PET-OMat-S (machine-learned potential) predicts that Ag7In2 (space group P-3m1) has a formation energy per atom of 0.0 eV atom⁻¹.
WC predicts that ScMnPt2 (space group P4/mmm, No. 123) (biaxially strained by -1.2% in the (001) plane) (remark: doubtful) has a strain-induced change in total energy of 4.000 meV/atom.
r2SCAN gives CaIrIn2 (space group Cmcm) a formation energy per atom of -0.6 eV atom⁻¹.
HSE06+D3 predicts that C10H9BrClNO2 (space group P21, No. 4) has a m_e* of 3.25 m0.
r2SCAN gives Ba2Ag2Zn4GaPb (space group C2, No. 5) (-0.8% uniaxial strain parallel to [010]) a maximum first-shell bond length around gallium of 2.630 Å and an average strain perpendicular to the loading direction of 0.287 %.
PET-MAD-S 1.6 (machine-learned potential) predicts that InGa3As3Sb (space group P3m1) has a frequency of the lowest Γ-point optical mode (negative values denote imaginary frequencies) of 41.88 cm^-1.
HSE06 gives CoPt7 (space group Fm-3m, No. 225) (biaxially strained by +2% in the (001) plane) (remark: doubtful) a V/N of 15 Å^3/atom.
r2SCAN gives CsK3S2 (space group Ibam) (remark: doubtful) a reciprocal of the direction-averaged inverse hole effective mass of 4.220 m0.
PBEsol gives MgCdBeSnS4 (space group I-4, No. 82) a reciprocal of the direction-averaged inverse hole effective mass of 0.441 m0.
N12-SX gives Mg2NiO4 (space group Imma) a calculated band gap of 2.2 eV.
r2SCAN predicts that CsCl-type lanthanum antimonide (space group Pm-3m, No. 221) has a V/N of 31 Å^3/atom. Measurements on LaSb (Fm-3m) find a volume of 34.35 Å³/atom (diffraction).
PET-MAD-S 1.6+D3(BJ) (machine-learned potential) predicts that CAtN (space group R3m, No. 160) has a frequency of the lowest Γ-point optical mode (negative values denote imaginary frequencies) of 170.2 cm^-1.
MACE-MPA-0 (machine-learned potential) predicts that Ti5WRe4 (space group P4/mmm, No. 123) (at 4 GPa) has a c44 of 66.19 GPa, a Poisson's ratio (Hill) of 0.377, a longitudinal sound speed in the polycrystalline material of 5.163 km/s, a S-wave velocity of the polycrystalline material of 2.293 km/s and an elastic Debye temperature θ_D of 312.4 K.
PET-OMAD-S (machine-learned potential) gives Ca4AsS2Cl (space group I4/mmm, No. 139) an incompressibility of 51 GPa.
EV93 predicts that FeCo5Ge3 (space group P63/mcm, No. 193) has a density of states N(E) averaged over approximately E_F ± 0.4 eV of 0.940 states/eV per atom, a spin polarisation in the vicinity of the Fermi level of -30.56 % and a largest local magnetic moment (spin contribution) of 2.517 μ_B.
r2SCAN+D3(BJ) predicts that ZrHf2Se6 (space group P-31m, No. 162) has a calculated E_g (direct) of 1.578 eV.